cubic perovskite RbHgF3: calculated and measured properties

Lattice constant a: experiment: 4.47 Å (cubic perovskite) | calculated: r²SCAN 4.552 Å
Volume: experiment: 17.86 Å³/atom (diffraction) | calculated: PBE 19.72 Å³/atom; SevenNet-0 (machine-learned potential) 19.88 Å³/atom; PBEsol 18.75 Å³/atom; r2SCAN+rVV10 18.4 Å³/atom; r²SCAN 18.71 Å³/atom; PBE0 18.99 Å³/atom